When skutterudite LaRu₄P₁₂ is calculated with r2SCAN, Reuss's bound at 300 K, the bulk modulus B is 167 GPa. Measurements on it find a bulk modulus of 172 GPa (filled skutterudite).

We ran PET-OMat (a learned potential that was trained on PBE), at its own relaxed structure and not DFT's on full-Heusler Ru₂MnSi and found that its E_form is -0.44 eV per atom.

When the zirconium tin sulfide ZrSnS₃ (space group Pnma, orthorhombic) is calculated with revPBE (remark: it relaxed far from the starting structure; without LO-TO splitting), the highest-frequency Γ mode without LO–TO splitting is 315 1/cm. As measured, it has a highest zone-centre phonon of 331.5 cm⁻¹ (single crystal, 5 K, Raman).

We ran rVV10 on α-Fe₂SiO₄ (remark: in its own antiferromagnetic order) and found that its magnetic moment per atom is 0.00 μ_B/atom.

We ran AM05 on BeI2 (space group I41/acd) (remark: it relaxed far from the starting structure) and found that its a is 13.378 Å and its unit cell dimension c is 21.126 Å. As measured, it has a = 12.19, c = 21.325 Å (diffraction).

When γ-AgI is calculated with revPBE+D3, the static εr is 6.7. In the lab, it shows a static permittivity of 10 (sphalerite).

When marcasite FeTe2 (space group Pnnm) (on the r2SCAN structure) is calculated with mTASK, the theoretical Eg is 0.67 eV. As measured, it has a band gap of 0.35 eV (electrical transport).

When c-BN is calculated with RPBE, the Γ-point TO mode frequency is 1012 1/cm. Measurements on BN (F-43m) find a zone-centre TO phonon of 1055 cm⁻¹ (cubic, polycrystal, Raman scattering).

When pyrite-type OsS2 (space group Pa-3) (on the r2SCAN structure) is calculated with r2SCAN0, the theoretical direct gap Eg^dir is 1.91 eV.

We ran r2SCAN on K3NaSn3Se8 (space group P4/nbm) and found that its energy required to separate the solid into free neutral atoms is 3.16 eV per atom.

We ran PBE+D3 on skutterudite CeRu₄Sb₁₂ and found that its a is 9.261 Å. As measured, it has a = 9.266 Å (filled skutterudite).

We ran HSE06+D3 on Ti4O7 (space group P-1) and found that its theoretical direct gap Eg^dir is 1.36 eV.

When andradite (Ca₃Fe₂Si₃O₁₂) is calculated with HSE06+D3, the a is 11.976 Å. In experiments on Ca3Fe2Si3O12 (Ia-3d), a = 12.048 Å (andradite).

We ran LDA on FeOCl (space group Pmmn) and found that its average volume per atom is 13.2 Å³ per atom. Measurements on it find a volume of 16.47 Å³/atom (diffraction).

When Hg₇InS₆Cl₅ (space group P1̄, triclinic) is calculated with r2SCAN0, the theoretical Eg is 3.48 eV. When Hg7InS6Cl5 (triclinic) is measured, the band gap is 2.54 eV.

We ran rVV10 on Na2Ta4O11 (space group R-3c) and found that its a is 6.293 Å and its unit cell dimension c is 37.075 Å. Experiment gives it a = 6.209, c = 36.609 Å (natrotantite).

We ran r2SCAN on YAG (Y3Al5O12) (space group Ia-3d) (remark: the highest polar mode's) and found that its Γ-point TO mode frequency is 796 1/cm.

When Cr2N (space group P-31m) is calculated with BLYP (remark: in its own antiferromagnetic order), the magnetic moment per atom is 0.00 μ_B/atom.

We ran BLYP on spinel FeCr₂S₄ (space group Fd3̄m, cubic) and found that its speed of sound for longitudinal waves is 5.90 km s⁻¹, its speed of sound (shear) is 3.32 km s⁻¹ and its Debye characteristic temperature is 416 K. Experiment gives it a Debye temperature of 250 K (cubic spinel, Moessbauer Debye temperature, Moessbauer spectroscopy).

We ran RPBE on La4Ni3O10 (space group Cmce) and found that its theoretical direct gap Eg^dir is 0.20 eV.

When Ca₂MgSi₂O₇ (space group P4̄2₁m, tetragonal) is calculated with RPBE, the isotropic shear modulus is 26.7 GPa, the isotropic modulus of elasticity E is 71.5 GPa, the effective isotropic Poisson ratio is 0.341, the C11 is 123 GPa, the C12 is 80.7 GPa and the C13 is 35.8 GPa. Experimentally, Ca2MgSi2O7 (P-421m) has a C11 of 175 GPa (295 K, piezoelectric resonance) and a C13 of 66 GPa (295 K, piezoelectric resonance).

We ran vdW-DF-cx on cubic perovskite CsSnCl₃ and found that its a is 5.534 Å. Measurements on it find a = 5.589 Å (powder XRD).

We ran PBEsol, Reuss's bound at 300 K, on the crystal relaxed again in that on MgCr2O4 (space group Cmcm) and found that its bulk modulus B is 190 GPa. Measurements on MgCr2O4 (Cmcm) find a bulk modulus of 185.4 GPa (with its pressure derivative fixed at 4, by x-ray diffraction under pressure).

When α-SnSe (space group Pnma) is calculated with HSE06, the a is 11.649 Å, the b lattice parameter is 4.131 Å and the unit cell dimension c is 4.599 Å. Experiment gives SnSe (Pnma) a = 11.48, b = 4.15, c = 4.43 Å (orthorhombic Pnma layered, ceramic, 300 K, Pnma setting, XRD, on the paper's own axes).